First-principles data

Experiment gives ZnSnO3 (R-3) a band gap of 3.7 eV (powder, optical absorption). With HSE06@PBE, we obtain for ilmenite ZnSnO₃ a calculated band gap of 2.98 eV.

With DFT-PBEsol, we obtain for TaWAl6 (P-6m2) (on the lattice of TaWCu6) a calculated band gap of 0.00 eV.